{"compound": "Mo3 Pt5", "space_group": "Pmm2, #25", "method": "r2SCAN", "density [g/cm³]": 17.11, "mean distance to the nearest neighbour [Å]": 2.664, "lattice constant a [Å]": 3.948, "lattice constant b [Å]": 5.500, "lattice constant c [Å]": 5.645, "mean distance from the Pt site to its 12 nearest neighbours [Å]": 2.797}
{"compound": "C6 Mo3 Si2 Ti1", "space_group": "P3m1, #156", "method": "BEEF-vdW", "energy of formation [eV per atom]": 0.19}
{"compound": "Ga1 S5 Sr1 Ta1", "space_group": "C2/c, #15", "method": "HSE06", "calculated smallest direct gap [eV]": 0.840}
{"compound": "Cr1 Cu3", "space_group": "I4/mmm, #139", "system": "using the CrAl3 cell parameters", "method": "r2SCAN", "calculated band gap [eV]": 0.00}
{"compound": "C2 N2 Te1", "space_group": "Cmce, #64", "system": "at p = 4.5 GPa", "method": "LDA", "calculated band gap [eV]": 2.64}
{"compound": "Ag1 In2 Sc1", "space_group": "Fm-3m, #225", "method": "PBEsol", "remark": "without LO-TO splitting", "top optical phonon [cm⁻¹]": 193}
{"compound": "O12 Pb2 W2 Y2 Zn1", "space_group": "R-3, #148", "system": "(0001) in-plane biaxial strain of +1%, no out-of-plane cell relaxation", "method": "SCAN", "calculated band gap [eV]": 2.92}
{"compound": "As4 Ga1 In4 P1", "space_group": "Imm2, #44", "method": "HSE06", "calculated smallest direct gap [eV]": 0.583}
{"compound": "Ba2 In1 O6 W1", "space_group": "Fm-3m, #225", "system": "using the Ba2WAlO6 cell parameters", "method": "PET-MAD-S 1.6 (machine-learned potential)", "bulk modulus [GPa]": 271}
{"compound": "Ge3 Pb6 Sn1", "space_group": "I-4m2, #119", "system": "-3% equibiaxial strain in (001)", "method": "r2SCAN", "density of states within about 0.2 eV of the Fermi level [states/eV per atom]": 0.162, "energy relative to the unstrained cell [meV/atom]": 10.51, "mean in-plane stress, positive in tension [GPa]": -1.499}
{"compound": "Fe1 Ru1 Sn1 Zr1", "space_group": "F-43m, #216", "method": "MS2", "remark": "doubtful: it includes the strain energy of another functional's geometry", "energy of formation [eV per atom]": -0.51}
{"compound": "Fe4 Mn1 V5", "space_group": "P4/mmm, #123", "system": "+3% equibiaxial strain in (001)", "method": "r2SCAN", "remark": "doubtful", "density of states within about 0.2 eV of the Fermi level [states/eV per atom]": 0.681, "spin polarisation near the Fermi level [%]": 28.90, "largest spin moment on one atom [μB]": 2.737}
{"compound": "Cu1 Fe2 Se4", "space_group": "C2/m, #12", "method": "r2SCAN", "remark": "doubtful", "lowest optical phonon at the zone centre (negative if imaginary) [cm⁻¹]": 57.72}
{"compound": "Pd2 Pt6 Si1", "space_group": "Immm, #71", "system": "-1% uniaxial deformation along [010]", "method": "PET-MAD-S 1.6 (machine-learned potential)", "energy relative to the unstrained cell [meV/atom]": 0.588, "uniaxial stress, positive in tension [GPa]": -1.320}
{"compound": "Ag1 Co1 Cu1 Pt1", "space_group": "Pmm2, #25", "method": "LDA", "remark": "doubtful: it includes the strain energy of another functional's geometry", "energy of formation [eV per atom]": 0.20}
{"compound": "Mg3 P2", "space_group": "C2/m, #12", "system": "-1.6% equibiaxial strain in (001)", "method": "HSE06", "volume [Å³ per atom]": 19.4, "measured": "unstrained Mg3 P2 (Pn-3m): volume 20.75 Å³/atom (diffraction)"}
{"compound": "C1 S2", "space_group": "Cmce, #64", "system": "at p = 0.5 GPa", "method": "r2SCAN+D3(BJ)", "bulk modulus [GPa]": 10}
{"compound": "C4H8N10O8", "space_group": "P-1", "system": "-0.8% biaxial strain in the (010) plane", "method": "r2SCAN+D3(BJ)", "remark": "doubtful", "hole mass (harmonic mean over directions) [m_e]": 6.016}
{"compound": "F5 O1 Ti2", "space_group": "Imm2, #44", "method": "SevenNet-l3i5 (machine-learned potential)", "energy of formation [eV per atom]": -3.39}
{"compound": "LaRh2O6", "space_group": "P-31m", "system": "-2.4% biaxial strain in the (10-10) plane", "method": "HSE06", "largest spin moment on one atom [μB]": 0.786}
{"compound": "Al1 Ga5 N4 P2", "space_group": "R3, #146", "method": "PET-OMAD-S (machine-learned potential)", "bulk modulus [GPa]": 126}
{"compound": "Ge1 O4 Ti1", "space_group": "I-4m2, #119", "method": "r2SCAN", "density [g/cm³]": 4.627, "mean distance to the nearest neighbour [Å]": 1.897, "lattice constant a [Å]": 3.709, "lattice constant c [Å]": 9.627, "mean distance from the Ge site to its 6 nearest neighbours [Å]": 1.894}
{"compound": "Cu1 Os4 V5", "space_group": "P4/mmm, #123", "method": "r2SCAN", "bulk modulus [GPa]": 278}
{"compound": "S3 Se5 W4", "space_group": "Cm, #8", "method": "r2SCAN+D3(BJ)", "volume [Å³ per atom]": 19.6}